Computed values

| compound | symmetry | case | method | result | observed |
|---|---|---|---|---|---|
| trigonal GaInN₂ | P3m1, #156 | - | mBJ | computed minimum direct energy gap 1.436 eV | In0.5Ga0.5N (alloy, wurtzite, P63mc): band gap = 1.75 eV (film, 295 K, optical absorption) |
| Au2CuInSn4 | P2/m | - | rev-vdW-DF2 | V/N 24.6 Å3/atom | - |
| tetragonal Mn₂CdZn | P4/mmm, #123 | - | RPBE | net magnetization 1.64 μB/atom | - |
| rhombohedral InGaSc₂N₄ | R3m, #160 | biaxially strained by +1.5% in the (0001) plane | CHGNet 0.3.0 (machine-learned potential) | ΔE vs. the undeformed cell 3.326 meV atom⁻¹; mean in-plane stress (negative in compression) 2.379 GPa | - |